DFT results

Fe3CoB4 (Pm), ε_[010] = -3.6%, uniaxial by GGA-PBEsol -> lattice constant a 3.964 Å, lattice constant b 2.857 Å, lattice constant c 5.380 Å, density 7.351 g/cm³, mean distance to the nearest neighbour 1.930 Å, shortest distance from B to its first shell of neighbours 1.767 Å
LaPt2Si (R-3m), ε_[11-20] = +1%, uniaxial by GGA-PBEsol -> lattice constant a 4.193 Å, lattice constant c 15.61 Å, density 11.60 g/cm³, mean distance to the nearest neighbour 2.647 Å, shortest distance from La to its first shell of neighbours 3.103 Å, longest distance from La to its first shell of neighbours 3.563 Å
Y2Sc2InGa2N7 (Imm2) by r2SCAN meta-GGA -> lattice constant a 3.208 Å, lattice constant b 4.692 Å, lattice constant c 22.32 Å, density 6.127 g/cm³, mean distance to the nearest neighbour 2.206 Å, shortest distance from In to its first shell of neighbours 2.251 Å
Ag3Sb (Pmm2), (001) in-plane biaxial strain of +1% by r2SCAN meta-GGA -> lattice constant a 3.268 Å, lattice constant b 4.754 Å, lattice constant c 5.107 Å, density 9.321 g/cm³, mean distance to the nearest neighbour 2.927 Å, shortest distance from Sb to its first shell of neighbours 2.962 Å [measured: Ag3Sb (Pmm2): a = 3.008, b = 4.828, c = 5.214 Å (on the paper's own axes); unstrained Ag3Sb (dyscrasite, Pmm2): density = 9.74 g/cm³]
ZrGeSi2O8 (P2/m) by GGA-PBE -> lattice constant a 4.466 Å, lattice constant b 2.890 Å, lattice constant c 9.001 Å, density 4.975 g/cm³, mean distance to the nearest neighbour 1.847 Å, β of the conventional cell 90.88 °
MgLa2SiO6 (P4/mmm) by r2SCAN meta-GGA -> lattice constant a 3.828 Å, lattice constant c 7.534 Å, density 6.410 g/cm³, mean distance to the nearest neighbour 1.985 Å
SnZnO2 (P4mm) by PBE+D3(BJ) -> lattice constant a 3.888 Å, lattice constant c 4.440 Å, density 5.346 g/cm³, mean distance to the nearest neighbour 2.075 Å
S (P3221), -3% uniaxial strain along [1-100] by PBE+D3(BJ) (remark: doubtful) -> lattice constant a 4.200 Å